Calculations on Mg2Si2AsP3 (C2, No. 5) with r²SCAN+rVV10 yield a bulk modulus B of 77 GPa.
With r²SCAN, we obtain for BaNi2Si2 (Cmcm, No. 63) a bulk modulus B of 70 GPa.
With r²SCAN, we obtain for AgAlSnS4 (P4122, No. 91) a bulk modulus B of 79 GPa.
Calculations on Nb3Pt (Fm-3m, No. 225) with r²SCAN yield a bulk modulus B of 210 GPa.
Calculations on Zr10Hg3Sb3 (P-62m, No. 189) with r²SCAN yield a bulk modulus B of 116 GPa.
Calculations on W3Cr5 (Amm2, No. 38) with r²SCAN yield a bulk modulus B of 183 GPa.
With r²SCAN, we obtain for La5Ir2O12 (C2/m, No. 12) a bulk modulus B of 141 GPa.
Calculations on Sc4Se5S (C2/m, No. 12) with r²SCAN+rVV10 yield a bulk modulus B of 54 GPa.
Calculations on α-PbO2-type tin dioxide with r²SCAN+rVV10 yield a bulk modulus B of 204 GPa. In the lab, SnO2 (Pbcn) shows a bulk modulus of 208 GPa (powder, X-ray diffraction in a diamond anvil cell).
With r²SCAN, we obtain for Dy2SeS (R3m) a bulk modulus B of 93 GPa.
With r²SCAN, we obtain for Lu12CoTa3O28 (P1) a bulk modulus B of 158 GPa.
Calculations on RbGdMo2O8 (rubidium gadolinium bis(molybdate)) (Pbcn, No. 60) with r²SCAN yield a bulk modulus B of 33 GPa.
With r²SCAN, we obtain for TlMgF3 (thallium magnesium fluoride) (P63/mmc, No. 194) a bulk modulus B of 70 GPa.
With r²SCAN, we obtain for Ba2YGaTe5 (Cmc21, No. 36) a bulk modulus B of 30 GPa.
Calculations on triclinic potassium gadolinium molybdate with r²SCAN yield a bulk modulus B of 52 GPa.
With r²SCAN+rVV10, we obtain for Zr3Si (P42/n, No. 86) a bulk modulus B of 119 GPa.